Relaxed structures from a DFT study of Co on Bi's site in Bi2Te3 (R-3m)

They can include metastable forms and reference structures, such as a clean host or a free molecule. Learned potentials proposed many of the starting structures, and made any amorphous part.

A periodic cell (Bi19CoTe30), relaxed in r2SCAN+rVV10:
50
Lattice="-10.9873 3.8061 0 -2.1975 6.3435 -10.4599 -2.1975 -8.8809 -10.4599" pbc="T T T"
Te -4.406 -2.523 -20.901
Bi -8.744 0.019 -18.89
Bi -13.186 0.019 -18.81
Te -6.596 -1.287 -17.119
Te -10.965 -1.246 -17.104
Te -13.181 2.538 -17.12
Te -4.352 -2.489 -14.276
Te -13.181 -2.509 -14.231
Te -8.757 -2.491 -14.242
Te -10.929 1.298 -14.189
Te -6.572 1.338 -14.24
Te -13.189 5.134 -14.219
Te -8.835 5.072 -14.202
Bi -10.983 -3.799 -12.488
Bi -6.563 -3.785 -12.522
Bi -13.176 0.001 -12.503
Bi -8.788 0.03 -12.534
Bi -4.403 0.007 -12.487
Bi -6.614 3.818 -12.455
Bi -10.988 3.875 -12.475
Bi -13.181 7.644 -12.462
Te -8.78 -5.084 -10.473
Te -10.97 -1.263 -10.476
Te -4.409 2.526 -10.437
Te -8.805 2.562 -10.428
Te -10.993 6.339 -10.427
Te -6.592 6.346 -10.428
Te -4.392 -4.804 -10.298
Te -6.317 -1.445 -10.278
Te -2.47 -1.399 -10.249
Co -4.402 -2.553 -8.736
Bi -2.219 -6.306 -8.435
Bi -8.735 -2.522 -8.414
Bi -6.617 1.186 -8.401
Bi -2.223 1.205 -8.395
Bi -11.063 1.282 -8.421
Bi -4.389 5.044 -8.35
Bi -8.775 5.064 -8.342
Te -6.186 -3.593 -7.103
Te -2.63 -3.585 -7.077
Te -4.423 -0.503 -7.054
Te -8.859 -0.054 -6.651
Te -6.589 3.718 -6.624
Te -2.219 3.743 -6.627
Te -11.019 3.757 -6.635
Te -2.194 -1.225 -3.763
Te -4.376 2.531 -3.803
Te -8.763 2.565 -3.772
Bi -2.204 1.26 -2.051
Bi -6.587 1.296 -2.001

A periodic cell (Bi19CoTe30, atomic moments summing to 2 μB), relaxed in r2SCAN+rVV10 with forces of up to 0.12 eV/Å left:
50
Lattice="-10.9873 3.8061 0 -2.1975 6.3435 -10.4599 -2.1975 -8.8809 -10.4599" pbc="T T T"
Bi -8.754 0.007 -18.88
Bi -13.181 0.013 -18.831
Te -10.964 -1.266 -17.116
Te -6.591 -1.291 -17.124
Te -13.201 2.533 -17.143
Te -13.161 -2.502 -14.251
Te -8.756 -2.5 -14.254
Te -4.348 -2.492 -14.275
Te -10.928 1.301 -14.215
Te -6.569 1.319 -14.242
Te -13.192 5.132 -14.214
Te -8.823 5.088 -14.211
Bi -8.803 0.03 -12.55
Bi -10.98 -3.796 -12.49
Bi -6.563 -3.81 -12.536
Bi -13.173 -0.009 -12.511
Bi -4.397 0.007 -12.489
Bi -11.005 3.846 -12.452
Bi -6.612 3.823 -12.477
Bi -13.195 7.64 -12.48
Te -8.779 -5.073 -10.467
Te -10.955 -1.264 -10.469
Te -2.206 -8.857 -10.438
Te -4.392 -4.917 -10.393
Te -8.8 2.548 -10.43
Te -4.408 2.525 -10.436
Te -10.995 6.34 -10.436
Te -6.588 6.344 -10.437
Te -6.33 -1.432 -10.274
Te -2.354 -1.336 -10.33
Co -4.422 -2.523 -8.694
Bi -2.23 -6.312 -8.456
Bi -8.727 -2.542 -8.388
Bi -6.6 1.199 -8.37
Bi -2.23 1.224 -8.372
Bi -11.065 1.288 -8.422
Bi -4.396 5.046 -8.362
Bi -8.784 5.057 -8.366
Te -6.288 -3.697 -6.972
Te -2.639 -3.579 -7.039
Te -4.408 -0.356 -6.904
Te -8.852 -0.054 -6.645
Te -6.602 3.739 -6.628
Te -11.012 3.759 -6.639
Te -2.213 3.757 -6.635
Te -2.188 -1.232 -3.767
Te -4.377 2.539 -3.816
Te -8.768 2.567 -3.771
Bi -2.193 1.293 -2.052
Bi -6.596 1.285 -2.011

A periodic cell (Bi19CoTe30, atomic moments summing to 3.4 μB), relaxed in r2SCAN+rVV10:
50
Lattice="-10.9873 3.8061 0 -2.1975 6.3435 -10.4599 -2.1975 -8.8809 -10.4599" pbc="T T T"
Te -4.407 -2.532 -20.916
Bi -8.731 0.024 -18.89
Bi -13.175 -0.002 -18.84
Te -10.961 -1.265 -17.125
Te -6.581 -1.281 -17.125
Te -13.17 2.524 -17.135
Te -13.174 -2.503 -14.258
Te -8.767 -2.505 -14.254
Te -4.366 -2.491 -14.285
Te -6.573 1.317 -14.254
Te -10.92 1.293 -14.219
Te -13.197 5.117 -14.242
Te -8.84 5.082 -14.206
Bi -10.992 -3.796 -12.497
Bi -6.568 -3.799 -12.527
Bi -13.164 -0.001 -12.54
Bi -8.751 -0.002 -12.513
Bi -4.406 0.004 -12.506
Bi -11.04 3.815 -12.453
Bi -6.626 3.823 -12.484
Bi -13.221 7.633 -12.508
Te -8.782 -5.072 -10.47
Te -10.973 -1.261 -10.481
Te -6.6 6.348 -10.45
Te -4.381 -4.917 -10.39
Te -6.415 -1.378 -10.354
Te -4.41 2.527 -10.442
Te -8.8 2.552 -10.447
Te -11.008 6.343 -10.446
Te -2.353 -1.336 -10.327
Co -4.388 -2.505 -8.56
Bi -2.184 -6.315 -8.424
Bi -8.713 -2.537 -8.406
Bi -6.59 1.198 -8.38
Bi -2.24 1.206 -8.376
Bi -11.044 1.267 -8.406
Bi -8.788 5.061 -8.372
Bi -4.384 5.053 -8.373
Te -6.337 -3.699 -6.939
Te -2.462 -3.679 -6.932
Te -4.419 -0.306 -6.854
Te -8.827 -0.052 -6.647
Te -6.598 3.744 -6.644
Te -11.015 3.756 -6.642
Te -2.206 3.762 -6.643
Te -2.221 -1.199 -3.783
Te -4.392 2.547 -3.811
Te -8.794 2.566 -3.79
Bi -6.617 1.285 -2.026
Bi -2.214 1.336 -2.025

A periodic cell (Bi19CoTe30, charge +2), relaxed in r2SCAN+rVV10:
50
Lattice="-10.9873 3.8061 0 -2.1975 6.3435 -10.4599 -2.1975 -8.8809 -10.4599" pbc="T T T"
Te -4.406 -2.536 -20.902
Bi -8.695 -0.022 -18.875
Bi -13.14 0.015 -18.799
Te -6.549 -1.285 -17.114
Te -10.924 -1.246 -17.087
Te -13.142 2.542 -17.115
Te -8.763 -2.523 -14.254
Te -4.36 -2.5 -14.304
Te -6.586 1.333 -14.258
Te -13.184 -2.531 -14.248
Te -10.941 1.293 -14.224
Te -13.207 5.116 -14.245
Te -8.861 5.069 -14.196
Bi -13.183 -0.015 -12.563
Bi -8.806 0.003 -12.577
Bi -10.995 -3.814 -12.476
Bi -6.556 -3.802 -12.546
Bi -4.417 0 -12.516
Bi -6.645 3.793 -12.458
Bi -11.02 3.873 -12.484
Bi -13.22 7.625 -12.458
Te -8.765 -5.078 -10.457
Te -10.958 -1.251 -10.477
Te -4.428 2.521 -10.432
Te -8.803 2.57 -10.427
Te -11.026 6.323 -10.424
Te -6.596 6.363 -10.409
Te -6.291 -1.425 -10.257
Te -2.482 -1.397 -10.252
Te -4.362 -4.755 -10.239
Co -4.383 -2.524 -8.742
Bi -2.175 -6.322 -8.449
Bi -8.718 -2.482 -8.412
Bi -6.627 1.211 -8.392
Bi -2.23 1.205 -8.37
Bi -11.049 1.295 -8.43
Bi -4.366 5.036 -8.341
Bi -8.765 5.05 -8.315
Te -2.612 -3.587 -7.089
Te -6.146 -3.529 -7.109
Te -4.464 -0.511 -7.008
Te -8.871 -0.031 -6.641
Te -6.576 3.733 -6.609
Te -2.183 3.743 -6.619
Te -11.024 3.76 -6.634
Te -2.236 -1.217 -3.768
Te -4.409 2.53 -3.813
Te -8.799 2.554 -3.761
Bi -2.228 1.255 -2.065
Bi -6.615 1.32 -1.979

A periodic cell (Bi19CoTe30, charge +2, atomic moments summing to 1.3 μB), relaxed in r2SCAN+rVV10 with forces of up to 0.20 eV/Å left:
50
Lattice="-10.9873 3.8061 0 -2.1975 6.3435 -10.4599 -2.1975 -8.8809 -10.4599" pbc="T T T"
Te -4.406 -2.533 -20.891
Bi -8.735 -0.016 -18.888
Bi -13.162 0.027 -18.796
Te -6.588 -1.277 -17.108
Te -10.951 -1.234 -17.079
Te -13.176 2.556 -17.118
Te -8.764 -2.507 -14.259
Te -4.356 -2.49 -14.308
Te -6.587 1.328 -14.257
Te -13.164 -2.521 -14.242
Te -10.918 1.278 -14.207
Te -8.822 5.048 -14.191
Te -13.188 5.118 -14.247
Bi -6.565 -3.807 -12.558
Bi -10.975 -3.81 -12.475
Bi -13.189 0.001 -12.547
Bi -8.791 -0.002 -12.536
Bi -4.418 0.008 -12.524
Bi -11.005 3.881 -12.484
Bi -13.192 7.623 -12.465
Bi -6.606 3.79 -12.435
Te -8.77 -5.073 -10.462
Te -10.976 -1.26 -10.466
Te -4.404 2.516 -10.418
Te -8.787 2.568 -10.408
Te -10.997 6.334 -10.416
Te -6.589 6.351 -10.418
Te -4.391 -4.758 -10.275
Te -6.298 -1.434 -10.281
Te -2.517 -1.399 -10.228
Co -4.401 -2.528 -8.771
Bi -2.226 -6.336 -8.455
Bi -8.74 -2.494 -8.425
Bi -6.615 1.198 -8.391
Bi -2.214 1.229 -8.36
Bi -11.071 1.296 -8.425
Bi -4.387 5.032 -8.341
Bi -8.766 5.054 -8.317
Te -2.668 -3.556 -7.1
Te -6.144 -3.547 -7.137
Te -4.428 -0.532 -7.032
Te -8.875 -0.029 -6.65
Te -6.584 3.728 -6.603
Te -11.016 3.768 -6.615
Te -2.203 3.757 -6.612
Te -2.209 -1.219 -3.771
Te -4.381 2.514 -3.817
Te -8.773 2.555 -3.761
Bi -2.208 1.254 -2.056
Bi -6.591 1.304 -1.992

A periodic cell (Bi19CoTe30, charge +2, atomic moments summing to 3.2 μB), relaxed in r2SCAN+rVV10 with forces of up to 0.11 eV/Å left:
50
Lattice="-10.9873 3.8061 0 -2.1975 6.3435 -10.4599 -2.1975 -8.8809 -10.4599" pbc="T T T"
Te -4.401 -2.53 -20.894
Bi -8.735 -0.011 -18.925
Bi -13.16 0.008 -18.822
Te -10.943 -1.251 -17.113
Te -6.584 -1.265 -17.13
Te -13.201 2.535 -17.147
Te -13.163 -2.516 -14.291
Te -8.76 -2.506 -14.279
Te -4.358 -2.484 -14.29
Te -10.912 1.282 -14.237
Te -6.557 1.325 -14.236
Te -13.199 5.105 -14.232
Te -8.84 5.064 -14.195
Bi -6.563 -3.838 -12.584
Bi -13.186 -0.023 -12.57
Bi -8.8 0.011 -12.56
Bi -10.983 -3.805 -12.517
Bi -4.408 -0.008 -12.474
Bi -6.603 3.804 -12.46
Bi -10.983 3.867 -12.477
Bi -13.22 7.609 -12.526
Te -8.773 -5.057 -10.479
Te -4.387 -4.998 -10.476
Te -10.959 -1.266 -10.479
Te -8.8 2.537 -10.427
Te -4.41 2.518 -10.425
Te -11.017 6.334 -10.444
Te -6.594 6.356 -10.428
Te -6.312 -1.448 -10.236
Te -2.47 -1.407 -10.216
Co -4.379 -2.474 -8.646
Bi -2.226 -6.369 -8.495
Bi -8.727 -2.52 -8.382
Bi -11.055 1.276 -8.427
Bi -8.794 5.041 -8.38
Bi -6.578 1.207 -8.32
Bi -2.235 1.233 -8.315
Bi -4.39 5.042 -8.345
Te -6.184 -3.592 -7.04
Te -2.617 -3.567 -7.012
Te -4.409 -0.219 -6.746
Te -8.856 -0.039 -6.638
Te -11.012 3.755 -6.622
Te -6.611 3.775 -6.618
Te -2.192 3.784 -6.614
Te -2.224 -1.224 -3.798
Te -4.401 2.51 -3.831
Te -8.789 2.553 -3.781
Bi -6.615 1.304 -2.001
Bi -2.212 1.336 -2.035

A periodic cell (Bi19CoTe30, charge -2, atomic moments summing to 1.9 μB), relaxed in r2SCAN+rVV10 with forces of up to 0.33 eV/Å left:
50
Lattice="-10.9873 3.8061 0 -2.1975 6.3435 -10.4599 -2.1975 -8.8809 -10.4599" pbc="T T T"
Bi -13.189 -0.007 -18.854
Bi -8.748 0.05 -18.877
Te -10.984 -1.281 -17.138
Te -6.596 -1.28 -17.126
Te -13.181 2.514 -17.138
Te -13.164 -2.494 -14.251
Te -4.364 -2.492 -14.269
Te -6.565 1.33 -14.264
Te -8.748 -2.483 -14.235
Te -10.922 1.295 -14.206
Te -13.189 5.13 -14.235
Te -8.829 5.087 -14.227
Bi -10.975 -3.788 -12.508
Bi -6.549 -3.791 -12.485
Bi -13.151 0.016 -12.493
Bi -8.706 0.004 -12.468
Bi -4.396 0.01 -12.507
Bi -6.637 3.844 -12.498
Bi -13.213 7.648 -12.503
Bi -11.058 3.778 -12.428
Te -8.784 -5.076 -10.474
Te -10.973 -1.261 -10.488
Te -4.409 2.539 -10.457
Te -8.807 2.565 -10.466
Te -6.594 6.341 -10.466
Te -10.994 6.354 -10.456
Te -6.441 -1.359 -10.383
Te -2.299 -1.302 -10.39
Te -4.392 -4.863 -10.347
Co -4.413 -2.585 -8.467
Bi -2.191 -6.282 -8.396
Bi -8.711 -2.566 -8.399
Bi -11.069 1.245 -8.399
Bi -6.59 1.18 -8.387
Bi -2.268 1.19 -8.392
Bi -8.803 5.06 -8.398
Bi -4.394 5.064 -8.394
Te -6.389 -3.742 -6.919
Te -2.437 -3.71 -6.906
Te -4.434 -0.349 -6.937
Te -8.825 -0.061 -6.66
Te -11.031 3.753 -6.654
Te -6.604 3.753 -6.662
Te -2.226 3.756 -6.662
Te -2.201 -1.178 -3.763
Te -8.774 2.572 -3.797
Te -4.369 2.555 -3.799
Bi -6.606 1.257 -2.044
Bi -2.197 1.349 -2.012
Te -0.004 0.002 -0.013

A periodic cell (Bi19CoTe30, charge -1, atomic moments summing to 1.1 μB), relaxed in r2SCAN+rVV10 with forces of up to 0.10 eV/Å left:
50
Lattice="-10.9873 3.8061 0 -2.1975 6.3435 -10.4599 -2.1975 -8.8809 -10.4599" pbc="T T T"
Bi -8.764 0.041 -18.854
Bi -13.191 0.006 -18.831
Te -10.984 -1.286 -17.123
Te -6.586 -1.283 -17.125
Te -13.203 2.53 -17.135
Te -4.358 -2.491 -14.274
Te -6.566 1.333 -14.267
Te -13.162 -2.499 -14.238
Te -8.745 -2.493 -14.245
Te -10.916 1.319 -14.24
Te -13.196 5.138 -14.221
Te -8.803 5.107 -14.244
Bi -8.788 0.046 -12.565
Bi -10.975 -3.795 -12.493
Bi -6.556 -3.79 -12.504
Bi -13.159 0.009 -12.5
Bi -4.408 0.01 -12.495
Bi -6.636 3.842 -12.495
Bi -13.189 7.645 -12.478
Bi -11.042 3.828 -12.43
Te -2.198 -8.86 -10.453
Te -8.78 -5.079 -10.467
Te -10.958 -1.257 -10.488
Te -4.408 2.535 -10.451
Te -8.788 2.556 -10.462
Te -6.581 6.345 -10.458
Te -10.978 6.354 -10.451
Te -2.24 -1.26 -10.446
Te -4.383 -4.795 -10.299
Te -6.312 -1.444 -10.253
Co -4.477 -2.586 -8.62
Bi -2.222 -6.281 -8.44
Bi -8.735 -2.571 -8.395
Bi -6.611 1.163 -8.408
Bi -2.241 1.194 -8.419
Bi -11.069 1.276 -8.435
Bi -4.395 5.049 -8.371
Bi -8.775 5.054 -8.377
Te -2.609 -3.583 -7.05
Te -4.418 -0.47 -7.022
Te -6.412 -3.749 -6.892
Te -8.854 -0.056 -6.665
Te -11.015 3.761 -6.663
Te -6.592 3.727 -6.644
Te -2.224 3.733 -6.649
Te -2.182 -1.201 -3.767
Te -8.766 2.573 -3.786
Te -4.355 2.552 -3.81
Bi -2.196 1.282 -2.051
Bi -6.588 1.26 -2.05

A periodic cell (Bi19CoTe30, charge -1, atomic moments summing to 2.7 μB), relaxed in r2SCAN+rVV10:
50
Lattice="-10.9873 3.8061 0 -2.1975 6.3435 -10.4599 -2.1975 -8.8809 -10.4599" pbc="T T T"
Bi -8.758 0.031 -18.878
Bi -13.186 0.001 -18.843
Te -10.98 -1.28 -17.128
Te -6.601 -1.289 -17.12
Te -13.187 2.524 -17.14
Te -4.358 -2.492 -14.276
Te -6.571 1.325 -14.256
Te -13.162 -2.496 -14.245
Te -8.756 -2.496 -14.239
Te -10.926 1.288 -14.196
Te -13.185 5.13 -14.225
Te -8.809 5.097 -14.223
Bi -10.979 -3.794 -12.496
Bi -6.558 -3.792 -12.509
Bi -13.165 0.008 -12.501
Bi -8.75 0.013 -12.498
Bi -4.399 0.012 -12.506
Bi -6.623 3.835 -12.492
Bi -13.198 7.649 -12.49
Bi -11.034 3.817 -12.437
Te -2.206 -8.872 -10.454
Te -8.783 -5.074 -10.469
Te -10.975 -1.267 -10.477
Te -6.593 6.345 -10.451
Te -4.399 -4.888 -10.356
Te -6.418 -1.378 -10.364
Te -2.272 -1.283 -10.407
Te -4.405 2.531 -10.447
Te -8.795 2.552 -10.45
Te -10.988 6.349 -10.446
Co -4.471 -2.556 -8.547
Bi -2.213 -6.297 -8.412
Bi -8.723 -2.556 -8.407
Bi -6.595 1.185 -8.394
Bi -2.246 1.202 -8.405
Bi -11.068 1.26 -8.406
Bi -8.792 5.055 -8.386
Bi -4.395 5.054 -8.382
Te -6.381 -3.734 -6.903
Te -2.48 -3.686 -6.935
Te -4.414 -0.323 -6.897
Te -8.833 -0.058 -6.66
Te -6.605 3.735 -6.654
Te -2.22 3.749 -6.657
Te -11.022 3.755 -6.653
Te -2.191 -1.198 -3.767
Te -8.772 2.571 -3.79
Te -4.368 2.558 -3.807
Bi -6.593 1.272 -2.045
Bi -2.193 1.316 -2.033

A periodic cell (Bi19CoTe30, charge +1, atomic moments summing to 0.6 μB), relaxed in r2SCAN+rVV10 with forces of up to 0.21 eV/Å left:
50
Lattice="-10.9873 3.8061 0 -2.1975 6.3435 -10.4599 -2.1975 -8.8809 -10.4599" pbc="T T T"
Te -4.407 -2.532 -20.901
Bi -8.73 -0.003 -18.884
Bi -13.166 0.02 -18.807
Te -6.577 -1.286 -17.115
Te -10.955 -1.246 -17.087
Te -13.16 2.545 -17.113
Te -8.77 -2.498 -14.253
Te -4.359 -2.49 -14.289
Te -6.583 1.332 -14.256
Te -13.182 -2.524 -14.24
Te -10.935 1.299 -14.201
Te -13.193 5.12 -14.237
Te -8.835 5.062 -14.202
Bi -10.988 -3.806 -12.484
Bi -6.57 -3.791 -12.537
Bi -13.18 -0.008 -12.53
Bi -8.796 0.019 -12.543
Bi -4.411 0.01 -12.499
Bi -6.616 3.802 -12.452
Bi -11 3.878 -12.471
Bi -13.199 7.633 -12.462
Te -8.773 -5.082 -10.465
Te -10.97 -1.263 -10.478
Te -4.412 2.526 -10.432
Te -8.796 2.568 -10.42
Te -10.999 6.345 -10.418
Te -6.596 6.347 -10.421
Te -4.388 -4.771 -10.268
Te -6.284 -1.445 -10.265
Te -2.498 -1.413 -10.247
Co -4.397 -2.539 -8.738
Bi -2.201 -6.321 -8.444
Bi -8.727 -2.502 -8.423
Bi -6.614 1.2 -8.394
Bi -2.225 1.204 -8.39
Bi -11.059 1.289 -8.427
Bi -4.382 5.04 -8.345
Bi -8.768 5.061 -8.324
Te -6.151 -3.56 -7.115
Te -2.646 -3.575 -7.096
Te -4.434 -0.527 -7.037
Te -8.862 -0.043 -6.644
Te -6.581 3.725 -6.608
Te -2.202 3.743 -6.627
Te -11.019 3.76 -6.633
Te -2.217 -1.214 -3.771
Te -4.384 2.53 -3.813
Te -8.78 2.559 -3.769
Bi -6.597 1.309 -1.994
Bi -2.213 1.266 -2.05

A periodic cell (Bi19CoTe30, charge +1, atomic moments summing to 2.6 μB), relaxed in r2SCAN+rVV10 with forces of up to 0.12 eV/Å left:
50
Lattice="-10.9873 3.8061 0 -2.1975 6.3435 -10.4599 -2.1975 -8.8809 -10.4599" pbc="T T T"
Te -4.406 -2.524 -20.907
Bi -8.737 -0.025 -18.959
Bi -13.163 0.017 -18.841
Te -10.94 -1.252 -17.135
Te -6.594 -1.276 -17.149
Te -13.196 2.532 -17.142
Te -13.163 -2.502 -14.29
Te -8.766 -2.511 -14.269
Te -4.359 -2.487 -14.269
Te -10.914 1.284 -14.222
Te -6.554 1.271 -14.237
Te -13.192 5.085 -14.237
Te -8.822 5.087 -14.211
Bi -6.564 -3.833 -12.554
Bi -13.181 -0.044 -12.558
Bi -8.805 0.001 -12.555
Bi -13.233 7.606 -12.561
Bi -10.992 -3.794 -12.502
Bi -6.583 3.786 -12.515
Bi -10.95 3.868 -12.5
Bi -4.396 -0.016 -12.434
Te -4.378 -5.151 -10.574
Te -8.786 -5.068 -10.482
Te -10.959 -1.271 -10.471
Te -8.791 2.537 -10.421
Te -4.411 2.524 -10.434
Te -11.026 6.331 -10.447
Te -6.597 6.332 -10.448
Te -6.304 -1.445 -10.204
Te -2.525 -1.45 -10.144
Bi -2.208 -6.337 -8.478
Co -4.422 -2.252 -8.456
Bi -8.708 -2.507 -8.371
Bi -11.055 1.288 -8.399
Bi -8.801 5.059 -8.395
Bi -4.386 5.061 -8.365
Bi -6.59 1.248 -8.332
Bi -2.225 1.254 -8.328
Te -6.172 -3.632 -7.032
Te -2.62 -3.571 -7.006
Te -4.404 -0.174 -6.716
Te -8.838 -0.05 -6.619
Te -11.005 3.759 -6.634
Te -6.612 3.779 -6.636
Te -2.195 3.797 -6.624
Te -2.223 -1.318 -3.881
Te -4.414 2.538 -3.826
Te -8.793 2.565 -3.79
Bi -2.211 1.313 -2.053
Bi -6.62 1.32 -2.003

A periodic cell (Bi19CoTe30, charge +1, atomic moments summing to 3.9 μB), relaxed in r2SCAN+rVV10 with forces of up to 0.13 eV/Å left:
50
Lattice="-10.9873 3.8061 0 -2.1975 6.3435 -10.4599 -2.1975 -8.8809 -10.4599" pbc="T T T"
Bi -13.172 0.002 -18.851
Bi -8.735 -0.023 -18.939
Te -6.592 -1.284 -17.138
Te -10.951 -1.248 -17.129
Te -13.174 2.531 -17.144
Te -13.162 -2.499 -14.279
Te -8.756 -2.509 -14.253
Te -4.364 -2.497 -14.288
Te -6.564 1.281 -14.258
Te -13.197 5.099 -14.252
Te -10.902 1.262 -14.218
Te -8.821 5.074 -14.241
Bi -13.182 -0.02 -12.566
Bi -10.988 -3.797 -12.503
Bi -6.562 -3.821 -12.53
Bi -8.75 -0.017 -12.506
Bi -4.408 0.007 -12.478
Bi -10.979 3.841 -12.51
Bi -6.596 3.802 -12.519
Bi -13.237 7.635 -12.539
Te -8.786 -5.08 -10.486
Te -4.372 -5.101 -10.517
Te -10.968 -1.257 -10.462
Te -6.604 6.33 -10.453
Te -4.407 2.528 -10.448
Te -8.799 2.557 -10.432
Te -11.027 6.324 -10.441
Te -6.4 -1.38 -10.312
Te -2.468 -1.396 -10.204
Bi -2.202 -6.319 -8.434
Bi -8.73 -2.502 -8.422
Co -4.393 -2.327 -8.38
Bi -6.585 1.234 -8.367
Bi -11.05 1.287 -8.385
Bi -8.797 5.054 -8.374
Bi -4.386 5.061 -8.382
Bi -2.24 1.232 -8.338
Te -6.271 -3.67 -7.005
Te -2.469 -3.688 -6.891
Te -4.426 -0.188 -6.773
Te -8.838 -0.035 -6.648
Te -11.01 3.769 -6.62
Te -6.603 3.77 -6.638
Te -2.204 3.789 -6.634
Te -2.223 -1.261 -3.845
Te -4.41 2.543 -3.811
Te -8.792 2.563 -3.798
Bi -6.623 1.296 -2.025
Bi -2.211 1.338 -2.032
Te -0.004 -0.001 -0.001

A periodic cell (Bi19CoTe30, charge +2), relaxed in r2SCAN+rVV10:
50
Lattice="-10.9873 3.8061 0 -2.1975 6.3435 -10.4599 -2.1975 -8.8809 -10.4599" pbc="T T T"
Bi -8.731 0.013 -18.894
Bi -13.108 0.106 -18.794
Te -6.587 -1.263 -17.101
Te -10.954 -1.215 -17.089
Te -13.136 2.583 -17.081
Te -13.148 -2.518 -14.27
Te -4.335 -2.459 -14.275
Te -8.731 -2.464 -14.208
Te -10.944 1.299 -14.168
Te -6.572 1.351 -14.222
Te -13.154 5.129 -14.17
Te -8.899 4.975 -14.122
Bi -10.955 -3.803 -12.48
Bi -6.538 -3.635 -12.458
Bi -13.173 -0.039 -12.521
Bi -4.368 0.025 -12.487
Bi -8.796 0.057 -12.502
Bi -11.047 3.793 -12.397
Bi -6.606 3.762 -12.383
Bi -13.191 7.603 -12.402
Te -8.75 -5.064 -10.48
Te -10.979 -1.248 -10.464
Te -2.227 -8.82 -10.44
Te -6.282 -1.537 -10.356
Te -8.739 2.532 -10.355
Te -4.424 2.506 -10.368
Te -11.03 6.339 -10.366
Te -6.585 6.379 -10.408
Te -4.364 -4.843 -10.264
Te -2.53 -1.395 -10.186
Co -4.371 -2.736 -8.901
Bi -2.195 -6.329 -8.428
Bi -8.732 -2.514 -8.419
Bi -11.081 1.305 -8.412
Bi -4.376 5.108 -8.377
Bi -8.797 5.136 -8.35
Bi -2.191 1.338 -8.225
Bi -6.65 1.376 -8.164
Te -6.101 -3.485 -7.163
Te -2.691 -3.516 -7.128
Te -8.888 -0.033 -6.622
Te -10.974 3.778 -6.61
Te -6.642 3.849 -6.564
Te -2.146 3.876 -6.626
Te -4.434 0.291 -6.138
Te -4.418 2.225 -4.114
Te -2.163 -1.293 -3.758
Te -8.81 2.542 -3.742
Bi -2.157 1.169 -2.132
Bi -6.662 1.191 -2.032

A periodic cell (Bi19CoTe30, charge -2, atomic moments summing to 1.9 μB), relaxed in r2SCAN+rVV10 with forces of up to 0.14 eV/Å left:
50
Lattice="-10.9873 3.8061 0 -2.1975 6.3435 -10.4599 -2.1975 -8.8809 -10.4599" pbc="T T T"
Bi -8.762 0.052 -18.855
Bi -13.2 -0.011 -18.849
Te -11.001 -1.283 -17.13
Te -6.606 -1.28 -17.113
Te -13.194 2.522 -17.132
Te -4.378 -2.477 -14.262
Te -6.577 1.346 -14.263
Te -8.806 5.124 -14.252
Te -13.172 -2.48 -14.236
Te -8.759 -2.475 -14.226
Te -10.966 1.326 -14.22
Te -13.188 5.157 -14.233
Bi -10.98 -3.774 -12.496
Bi -6.555 -3.772 -12.467
Bi -13.158 0.033 -12.494
Bi -8.73 0.017 -12.463
Bi -4.401 0.028 -12.514
Bi -6.65 3.857 -12.501
Bi -13.214 7.662 -12.491
Bi -11.052 3.796 -12.44
Te -2.209 -8.865 -10.459
Te -8.791 -5.066 -10.46
Te -6.551 -1.284 -10.465
Te -10.983 -1.247 -10.476
Te -2.232 -1.244 -10.457
Te -8.814 2.576 -10.463
Te -4.421 2.553 -10.458
Te -6.601 6.357 -10.457
Te -10.99 6.378 -10.45
Te -4.407 -4.779 -10.274
Bi -2.197 -6.281 -8.377
Bi -8.718 -2.569 -8.389
Bi -11.079 1.243 -8.385
Bi -6.586 1.177 -8.387
Bi -2.281 1.182 -8.403
Bi -8.81 5.062 -8.394
Bi -4.403 5.063 -8.388
Co -4.42 -2.716 -8.192
Te -4.435 -0.389 -6.932
Te -6.442 -3.768 -6.819
Te -2.399 -3.743 -6.801
Te -8.829 -0.048 -6.657
Te -6.613 3.747 -6.656
Te -2.237 3.75 -6.661
Te -11.043 3.764 -6.653
Te -2.206 -1.151 -3.752
Te -8.781 2.592 -3.79
Te -4.363 2.582 -3.79
Bi -6.604 1.269 -2.052
Bi -2.201 1.358 -1.999

A periodic cell (Bi19CoTe30, charge -2, atomic moments summing to 1.9 μB), relaxed in r2SCAN+rVV10 with forces of up to 0.26 eV/Å left:
50
Lattice="-10.9873 3.8061 0 -2.1975 6.3435 -10.4599 -2.1975 -8.8809 -10.4599" pbc="T T T"
Bi -13.182 -0.034 -18.856
Bi -8.734 0.031 -18.888
Te -10.976 -1.3 -17.148
Te -6.587 -1.299 -17.132
Te -13.167 2.499 -17.146
Te -13.156 -2.505 -14.254
Te -4.359 -2.503 -14.278
Te -6.561 1.315 -14.272
Te -8.742 -2.504 -14.244
Te -10.95 1.302 -14.231
Te -13.178 5.117 -14.243
Te -8.827 5.068 -14.227
Bi -10.963 -3.803 -12.516
Bi -6.536 -3.81 -12.489
Bi -13.144 0.008 -12.505
Bi -8.711 -0.014 -12.48
Bi -4.387 -0.003 -12.522
Bi -6.638 3.817 -12.5
Bi -13.198 7.624 -12.504
Bi -11.059 3.748 -12.436
Te -8.779 -5.095 -10.48
Te -10.971 -1.274 -10.498
Te -6.538 -1.314 -10.486
Te -8.803 2.543 -10.473
Te -4.402 2.521 -10.466
Te -10.985 6.343 -10.457
Te -6.586 6.322 -10.473
Te -2.301 -1.32 -10.391
Te -4.386 -4.815 -10.301
Bi -2.169 -6.309 -8.394
Co -4.322 -2.685 -8.357
Bi -8.691 -2.59 -8.409
Bi -6.565 1.149 -8.396
Bi -11.056 1.218 -8.398
Bi -2.258 1.163 -8.402
Bi -8.79 5.041 -8.404
Bi -4.382 5.04 -8.399
Te -6.371 -3.768 -6.907
Te -4.413 -0.408 -6.945
Te -2.37 -3.769 -6.835
Te -8.809 -0.079 -6.669
Te -11.023 3.736 -6.661
Te -6.598 3.721 -6.67
Te -2.223 3.726 -6.663
Te -2.195 -1.19 -3.767
Te -4.357 2.539 -3.809
Te -8.768 2.556 -3.799
Bi -6.596 1.236 -2.052
Bi -2.184 1.317 -2.03
Te -10.984 3.793 -0.017
